We ran HSE on Al7Sb5As2 in R3m and found that its mean atomic volume is 27.4 Å³/atom.
When Fe in R-3m is calculated with OFR2, the mean atomic volume is 9.8 Å³/atom. In the lab, Fe (Im-3m) shows a volume of 11.78 Å³/atom (diffraction).
When the Ba-Au-Al-Sn compound BaAu2AlSn in P4/nmm (P = 1 GPa) is calculated with TM, the mean atomic volume is 23.4 Å³/atom.
When magnesium lead phosphide (MgPbP2) in I-42d is calculated with PET-OMat-S (machine-learned potential), the mean atomic volume is 27.2 Å³/atom.
When lead cadmium zinc selenide (PbCd2ZnSe4) in P1 (Cm configuration, 54% heteroatomic pairs) is calculated with r²SCAN, the mean atomic volume is 27.8 Å³/atom.
We ran GGA-PBEsol on titanium telluride (Ti5Te4) in I4/m and found that its mean atomic volume is 20.6 Å³/atom. In experiments on it, the volume is 21.65 Å³/atom (diffraction).
We ran GGA-PBEsol on the Mn-Co-Zn compound Mn5Co6Zn in Cmmm and found that its mean atomic volume is 11.0 Å³/atom.
We ran r²SCAN on U2N2Se in P-3m1 and found that its mean atomic volume is 18.0 Å³/atom.
We ran GGA-PBEsol on SrPtBr6 in R-3 and found that its mean atomic volume is 29.6 Å³/atom.
When Sc2ZnSb4 in P-4m2 (+1.6% biaxial strain in the (001) plane) is calculated with vdW-DF2, the mean atomic volume is 27.6 Å³/atom.
When potassium strontium cadmium telluride (K2SrCd2Te4) in C2/m is calculated with HSE, the mean atomic volume is 37.2 Å³/atom.
We ran EAM (force field) on the Ta-W-Mo compound TaW5Mo in Fmm2 ((001) biaxial strain, ε = -4.5%) and found that its mean atomic volume is 15.2 Å³/atom.
We ran SOGGA on yttrium iron carbide (Y2FeC) in Immm ((001) biaxial strain, ε = +0.5%) and found that its mean atomic volume is 20.0 Å³/atom.
We ran GGA-PBEsol on zirconium niobium molybdenum nitride (ZrNb3MoN5) in Imm2 and found that its mean atomic volume is 10.7 Å³/atom.
We ran rVV10 on C10H6In2F4N4 in C2/m and found that its mean atomic volume is 12.4 Å³/atom.
When As4GeS8 in F-43m (at 3 GPa) is calculated with PET-OMat-S (machine-learned potential), the mean atomic volume is 21.9 Å³/atom.